Simulation summary

compound & space group & system & functional & remark & result & experimental value \\
\hline
Pt$_{3}$Ni$_{3}$GeSi$_{2}$ & I$\bar{4}$m2 & at 6 GPa & MS2 & - & N(E) within ~0.2 eV of E$_{F}$ 0.302 states/eV per atom & - \\
SrLiP & P6$_{3}$/mmc & on the lattice of SrLiAs & DFT-HSE06 & - & theoretical VBM–CBM gap 2.1 eV & - \\
BaCaMn$_{4}$As$_{4}$ & Pm & +2% biaxial strain in the (001) plane, other dimensions held & DFT-HSE06 & - & net spin moment 0.0 Bohr magnetons per atom & - \\
Ni$_{9}$In$_{2}$GaN$_{3}$ & P$\bar{3}$m1 & - & DFT (LDA) & - & N(E) within ~0.4 eV of E$_{F}$ 0.502 states/eV per atom & - \\
Cd3Be2Se3Te2 & R3m & at 4 GPa & SOGGA & - & V/N 20 A^3/atom & - \\
Rb$_{2}$SnClBr$_{5}$ & I4mm & - & PET-OMAD-S (machine-learned potential) & without LO-TO splitting & highest Γ-point phonon frequency 274 cm^-1 & - \\
In$_{2}$S$_{3}$ & Cc & -1.5% uniaxial strain along [010] & DFT-PBEsol & - & directionally averaged hole effective mass (harmonic mean) 0.648 mₑ; strain energy per atom 0.455 meV per atom; σ (uniaxial, tension positive) -0.361 GPa & - \\
Pd$_{6}$Pt & C2/m & - & DFT-PBEsol & - & N(E) within ~0.2 eV of E$_{F}$ 2.067 states/eV per atom & - \\
ordered W$_{1.5}$Mo$_{1.5}$Ni & P4mm & - & DFT-r2SCAN & - & V/N 14 A^3/atom & - \\
GdNbO4 & C2/c & - & DFT-PBEsol & - & directionally averaged hole effective mass (harmonic mean) 1.615 mₑ; maximum atom-resolved spin moment 6.874 μB & - \\
Cs$_{2}$MnF$_{6}$ & P$\bar{3}$m1 & -2% biaxial strain in the (0001) plane & vdW-DF-cx & - & maximum atom-resolved spin moment 2.613 μB & - \\
Sc$_{2}$FeGaC & P4/mmm & - & vdW-DF2 & - & E$_{f}$ -0.5 eV atom⁻¹ & - \\
Cd$_{2}$Sn$_{2}$STe$_{3}$ & P4mm & - & LAK & - & E$_{f}$ -0.3 eV atom⁻¹ & - \\
V$_{4}$Mn & I4/m & - & RPA@r2SCAN & - & E$_{f}$ -0.1 eV atom⁻¹ & - \\
BeCaO$_{2}$ & I$\bar{4}$2d & +1.5% biaxial strain in the (001) plane, other dimensions held & revTPSS & - & median optical transition energy 9.076 eV; strain energy per atom 5.060 meV per atom; mean in-plane normal stress in the tension-positive convention 5.561 GPa & - \\
Cd3Hg2SSe4 & R3m & +2% uniaxial strain along [0001] & DFT-r2SCAN & - & strain energy per atom 2.013 meV per atom; σ (uniaxial, tension positive) 1.208 GPa & - \\
SnHg$_{3}$S$_{4}$ & P$\bar{4}$3m & -1% biaxial strain in the (001) plane & DFT-PBEsol & doubtful: the gap is so narrow that the bands may be inverted & directionally averaged hole effective mass (harmonic mean) 0.924 mₑ & - \\
Sr2UCu2S5 & C2/m & +3% uniaxial strain along [001] & HISS & - & theoretical VBM–CBM gap 1.7 eV & - \\
I6 Na2 Pd1 & R$\bar{3}$ & - & PET-MAD-S 1.6+D3(BJ) (machine-learned potential) & - & bulk modulus 17 GPa & - \\
BaAu$_{5}$Zn & I$\bar{4}$m2 & - & DFT-r2SCAN & - & density ρ 13.69 g cm⁻³; average nearest-neighbour interatomic distance 2.847 Å; lattice constant a 7.303 Å; c 5.400 Å; average distance from the Ba site to its 12 nearest neighbors 3.296 Å & - \\
Fe$_{7}$Co$_{3}$PdNi$_{3}$ & P4mm & - & DFT-r2SCAN & doubtful: it relaxed to a cell whose proportions differ from the given one's by over 8% & E$_{f}$ -0.1 eV atom⁻¹ & - \\
La$_{3}$CuPbS$_{7}$ & P6$_{3}$ & - & M05-2X & - & theoretical smallest direct gap 4.228 eV & - \\
MnFe$_{6}$Ge & P$\bar{6}$m2 & +3.6% uniaxial strain along [11-20], other dimensions held & SevenNet-0 (machine-learned potential) & - & strain energy per atom -9.830 meV per atom; σ (uniaxial, tension positive) 4.080 GPa & - \\
hexagonal Na$_{2}$CO$_{3}$ & - & -1.5% biaxial strain in the (0001) plane & BEEF-vdW & - & V/N 13 A^3/atom & unstrained Na2CO3 (C2/m): volume = 11.52 Å³/atom (diffraction) \\
Nb$_{3}$Au$_{2}$ & I4/mmm & - & PET-MAD-S 1.6 (machine-learned potential) & - & E$_{f}$ -0.2 eV atom⁻¹ & - \\
ordered Cs$_{0.75}$Na$_{0.25}$S & Immm & - & DFT-r2SCAN & - & directionally averaged hole effective mass (harmonic mean) 1.288 mₑ & - \\
SrIrIn$_{2}$ & Cmcm & - & PET-MAD-S 1.6 (machine-learned potential) & - & V/N 24 A^3/atom & - \\
CoAl$_{5}$ & P4/mmm & - & DFT (LDA) & - & theoretical VBM–CBM gap 0.0 eV & - \\
SnV$_{2}$S$_{5}$Te & P3m1 & - & vdW-DF2 & - & net spin moment 0.2 Bohr magnetons per atom & - \\
SrAg$_{2}$GeS$_{2}$Se$_{2}$ & P1 & -3% biaxial strain in the (010) plane, other dimensions held & MACE-MPA-0 (machine-learned potential) & - & strain energy per atom 14.58 meV per atom; mean in-plane normal stress in the tension-positive convention -3.412 GPa & - \\
15R-SiC & - & -0.8% uniaxial strain along [1-100] & PET-OMAD-S (machine-learned potential) & - & strain energy per atom 0.883 meV per atom; σ (uniaxial, tension positive) -3.484 GPa & - \\
MnNiZn$_{6}$ & I4/mmm & at 12 GPa & MGGAC & - & net spin moment 0.0 Bohr magnetons per atom & - \\